Calculated properties

SevenNet-l3i5 (machine-learned potential) run on strontium calcium hafnium oxide SrCaHf2O6 (P4/mmm, no. 123) (remark: without LO-TO splitting) finished: highest phonon wavenumber at q = 0 (without LO–TO splitting) = 827 cm⁻¹
SevenNet-0 (machine-learned potential) run on ruthenium cobalt nickel silicide RuCoNiSi6 (I4mm, no. 107) (remark: without LO-TO splitting) finished: highest phonon wavenumber at q = 0 (without LO–TO splitting) = 361 cm⁻¹
SevenNet-0 (machine-learned potential) run on Cs2FI (P4/mbm, no. 127) (remark: without LO-TO splitting) finished: highest phonon wavenumber at q = 0 (without LO–TO splitting) = 172 cm⁻¹
DFT-r2SCAN run on cobalt chloride CoCl2, sheet, +2.4% biaxial strain in its plane (remark: without LO-TO splitting) finished: highest phonon wavenumber at q = 0 (without LO–TO splitting) = 252 cm⁻¹
DFT-PBEsol run on KLaTi2O6 (P4/mmm), started as Cm (remark: without LO-TO splitting) finished: highest phonon wavenumber at q = 0 (without LO–TO splitting) = 737 cm⁻¹
PBE+D3(BJ) run on indium selenide InSe (R3m, no. 160), -0.75% biaxial strain in the (0001) plane (remark: without LO-TO splitting) finished: highest phonon wavenumber at q = 0 (without LO–TO splitting) = 227 cm⁻¹; vs lab value: unstrained InSe (γ (3R), R3m): highest zone-centre phonon 225 cm⁻¹ (single crystal, A1 nonpolar mode, Raman scattering)
PET-OMat-S (machine-learned potential) run on CdHgSTe (R3m, no. 160) (remark: without LO-TO splitting) finished: highest phonon wavenumber at q = 0 (without LO–TO splitting) = 255 cm⁻¹
DFT (LDA) run on InAlSb2 (P-4m2), at 8 GPa (remark: without LO-TO splitting) finished: highest phonon wavenumber at q = 0 (without LO–TO splitting) = 358 cm⁻¹
DFT-PBEsol run on Ni4GeSi3 (Pm) (remark: without LO-TO splitting) finished: highest phonon wavenumber at q = 0 (without LO–TO splitting) = 401 cm⁻¹
MACE-MPA-0 (machine-learned potential) run on Mg2Cd4S3Se3 (P-3m1, no. 164) (remark: without LO-TO splitting) finished: highest phonon wavenumber at q = 0 (without LO–TO splitting) = 333 cm⁻¹
DFT-PBEsol run on copper aluminum titanium oxide CuAlTi2O6 (R3, no. 146), -2.25% biaxial strain in the (0001) plane (remark: without LO-TO splitting) finished: highest phonon wavenumber at q = 0 (without LO–TO splitting) = 737 cm⁻¹
DFT-PBEsol run on Os (P6_3/mmc, no. 194), -2% uniaxial strain along [11-20] (remark: without LO-TO splitting) finished: highest phonon wavenumber at q = 0 (without LO–TO splitting) = 220 cm⁻¹
DFT (LDA) run on ordered Sn0.5Si0.5O2 (Cmmm, no. 65) (remark: without LO-TO splitting) finished: highest phonon wavenumber at q = 0 (without LO–TO splitting) = 848 cm⁻¹
DFT-PBE run on Ti2NBr (P-6m2), -1% biaxial strain in the (0001) plane (remark: without LO-TO splitting) finished: highest phonon wavenumber at q = 0 (without LO–TO splitting) = 406 cm⁻¹
Tersoff (force field) run on zinc-blende GaN (F-43m, no. 216) (remark: without LO-TO splitting) finished: highest phonon wavenumber at q = 0 (without LO–TO splitting) = 788 cm⁻¹; vs lab value: highest zone-centre phonon 552 cm⁻¹
DFT-PBE run on WTeO6 (R-3, no. 148) (remark: without LO-TO splitting) finished: highest phonon wavenumber at q = 0 (without LO–TO splitting) = 922 cm⁻¹
vdW-DF-cx run on HfTa2 (Fd-3m) (remark: without LO-TO splitting) finished: highest phonon wavenumber at q = 0 (without LO–TO splitting) = 238 cm⁻¹
PBE+D3(BJ) run on tetragonal SnO, +1.5% biaxial strain in the (001) plane (remark: without LO-TO splitting) finished: highest phonon wavenumber at q = 0 (without LO–TO splitting) = 424 cm⁻¹
DFT-r2SCAN run on Sn3Si2GeO12 (P2, no. 3), at 5 GPa (remark: without LO-TO splitting) finished: highest phonon wavenumber at q = 0 (without LO–TO splitting) = 1047 cm⁻¹
PET-OMat-S (machine-learned potential) run on Zr2AgIn (P4mm) (remark: without LO-TO splitting) finished: highest phonon wavenumber at q = 0 (without LO–TO splitting) = 185 cm⁻¹
DFT-PBEsol run on strontium lead titanium oxide SrPbTi2O6 (P4/mmm, no. 123), +1.5% biaxial strain in the (001) plane (remark: without LO-TO splitting) finished: highest phonon wavenumber at q = 0 (without LO–TO splitting) = 745 cm⁻¹
SCAN run on zirconium platinum germanide ZrPtGe (F-43m, no. 216) (remark: without LO-TO splitting) finished: highest phonon wavenumber at q = 0 (without LO–TO splitting) = 232 cm⁻¹
DFT-PBEsol run on lead bromide PbBr2 (P4_2/mnm, no. 136), -1% biaxial strain in the (001) plane (remark: without LO-TO splitting) finished: highest phonon wavenumber at q = 0 (without LO–TO splitting) = 151 cm⁻¹
PET-OMAD-S (machine-learned potential) run on cuprite Cu2O, +2.4% biaxial strain in the (111) plane, other dimensions held (remark: without LO-TO splitting) finished: highest phonon wavenumber at q = 0 (without LO–TO splitting) = 598 cm⁻¹; vs lab value: unstrained Cu2O (Pn-3m): highest zone-centre phonon 79 meV (Γ4- (Γ15-) mode)
DFT (LDA) run on GeSc4Te7 (P-3m1, no. 164) (remark: without LO-TO splitting) finished: highest phonon wavenumber at q = 0 (without LO–TO splitting) = 256 cm⁻¹
DFT (LDA) run on ordered W0.25Mo0.75Te2 (Pmm2, no. 25) (remark: without LO-TO splitting) finished: highest phonon wavenumber at q = 0 (without LO–TO splitting) = 290 cm⁻¹
MACE-MPA-0 (machine-learned potential) run on AlGa7N3As5 (Cm, no. 8) (remark: without LO-TO splitting) finished: highest phonon wavenumber at q = 0 (without LO–TO splitting) = 543 cm⁻¹
DFT-PBE run on GeS, sheet (remark: without LO-TO splitting) finished: highest phonon wavenumber at q = 0 (without LO–TO splitting) = 334 cm⁻¹
DFT-PBEsol run on lanthanum niobium oxide LaNbO3 (Pm-3m, no. 221) (remark: without LO-TO splitting) finished: highest phonon wavenumber at q = 0 (without LO–TO splitting) = 642 cm⁻¹
DFT-PBEsol run on sodium bismuth zirconium oxide NaBiZr2O6 (R3, no. 146), -1% biaxial strain in the (10-10) plane (remark: without LO-TO splitting) finished: highest phonon wavenumber at q = 0 (without LO–TO splitting) = 770 cm⁻¹
DFT-PBEsol run on wurtzite AlSb (P6_3mc, no. 186) (remark: without LO-TO splitting) finished: highest phonon wavenumber at q = 0 (without LO–TO splitting) = 319 cm⁻¹; vs lab value: AlSb (F-43m): highest zone-centre phonon 319 cm⁻¹ (infrared reststrahlen reflectivity)
Stillinger-Weber (force field) run on MoSSe, sheet, +3% biaxial strain in its plane (remark: without LO-TO splitting) finished: highest phonon wavenumber at q = 0 (without LO–TO splitting) = 488 cm⁻¹